[Boltzmann equation in r2SCAN+U] Mg11Mn2O13 in Immm: average frequency-normalised phonon broadening at 300 K at the r2SCAN+U level = 1.1 %
[r2SCAN, from the Fermi surface] BiGe4Te5 in Immm: mean plasma energy ħω_p = 4.05 eV
[HSE] V2Si2O7 in Fd-3m: calculated smallest valence-to-conduction band separation at the same k-point = 3.65 eV
[r²SCAN] TlBS2 in R-3m: largest principal value of the r2SCAN BTE lattice thermal conductivity tensor at 300 K = 1.10 W/m-K
[r²SCAN] ScTi2N3 in Immm: modulus of rigidity = 190 GPa, Young's modulus = 461 GPa
[r2SCAN+rVV10] In4S in I4/m, (121) surface: work function φ = 3.94 eV
[r²SCAN] Hf4GaN2 in P6_3/mmc, (20-21) surface: work function φ = 3.84 eV
[HSE] LiBO2 in I-42d: lattice thermal conductivity (LTC) along the highest-LTC direction, HSE06-BTE, 300 K = 38.23 W/m-K
[r²SCAN] TiW in Fd-3m: net spin moment = 0.42 Bohr magnetons per atom
[r²SCAN] scheelite-type BaWO4: aa component of the lattice thermal conductivity tensor at 300 K (BTE with r2SCAN force constants) = 2.64 W/m-K, phonon thermal conductivity along b at 300 K from r²SCAN Boltzmann transport calculations = 2.64 W/m-K, κ_L along c at 300 K (r2SCAN-BTE) = 2.23 W/m-K, phonon mean free path at 50% cumulative lattice thermal conductivity at 300 K (BTE, r2SCAN) = 20.4 nm, lattice contribution to the thermal conductivity at 300 K (directional average, single isotope per element, r2SCAN + BTE) = 2.51 W/m-K, four-phonon contribution to the total scattering rate of heat-carrying phonons at 300 K (BTE, r2SCAN) = 9.0 %; vs observed: thermal conductivity 2.32 W/(m K) (in the basal plane, at 323 K, by the laser flash method, on a single crystal), thermal conductivity 2.26 W/(m K) (along c, at 323 K, by the laser flash method, on a single crystal)
[r2SCAN+U+rVV10] Tl2CuAsO4 in P2_1: enthalpy of formation = -1.13 eV per atom
[r²SCAN] SmScO3 in Pnma: largest principal value of the r2SCAN BTE lattice thermal conductivity tensor at 300 K = 5.00 W/m-K
[HSE] MgGe(BO3)2 in R-3: calculated E_gap = 6.66 eV
[r2SCAN+U] LiVO(PO4)·2H2O in Cmce (remark: the magnetic order is undecided): maximum local moment m_max = 0.71 μ_B, magnetization = 0.09 T, FM stabilisation energy against the most favourable competing order = 0.0 meV per magnetic atom
[HSE] c-BN: calculated E_gap = 5.79 eV; vs observed: band gap 6.4 eV (zincblende, 300 K)
[GGA-PBEsol] MnFe6Ga6 in Immm: enthalpy of formation = -0.15 eV per atom
[HSE] Cu2Ta4O11 in C2/c: calculated E_gap = 2.52 eV
[r²SCAN] Ag2CdSiSe3S in Pc: enthalpy of formation = -0.49 eV per atom
[r²SCAN] ZnTiF6 in R-3: D_calc = 3.65 g/cm³, decomposition energy (negative if stable) = -49 meV per atom, cohesive energy E_c = 4.71 eV per atom
[HSE06+D3] ilmenite-type LiAsO3 in R-3: calculated E_gap = 6.26 eV
[r2SCAN+rVV10] W2N in P6_3/mmc: enthalpy of formation = -0.30 eV per atom; vs observed: W2N (face-centred cubic, Fm-3m): formation enthalpy -17.2 kcal/mol
[r2SCAN+rVV10] GeAs2O5 in Pnma: D_calc = 5.03 g/cm³, decomposition energy (negative if stable) = 253 meV per atom, cohesive energy E_c = 4.33 eV per atom
[r²SCAN] CdAsP in Pna2_1: average volume per atom = 25.3 A^3/atom
[r²SCAN] La3Te in Pnma: average volume per atom = 34.3 A^3/atom